Calculated properties

* C3 Ti1 V5 (space group R3, rhombohedral): HSE volume 10.8 Å3/atom
* F6 K2 Na1 Rh1 (space group Fm-3m, cubic): GGA-PBEsol volume 14.5 Å3/atom [expt.: volume 14.62 Å³/atom (diffraction)]
* Cu3 S3 Se1 V1 (space group R3m, rhombohedral): B3LYP volume 22.2 Å3/atom
* Bi2 Ca1 O6 (space group P-31m, trigonal), (0001) plane strained biaxially by -0.5%: r²SCAN volume 14.7 Å3/atom
* In2 N7 Sc3 Y2 (space group R3m, rhombohedral), (0001) plane strained biaxially by -4.5%: GGA-PBEsol volume 11.6 Å3/atom
* B4 C4 Ca1 Sr1 (space group I422, tetragonal): SG4 volume 11.0 Å3/atom
* Cu1 Ni1 Ti1 Zn1 (space group F-43m, cubic): r2SCAN-L volume 12.9 Å3/atom
* Au1 C2 Cs1 (space group P4/mmm, tetragonal): HSE volume 30.5 Å3/atom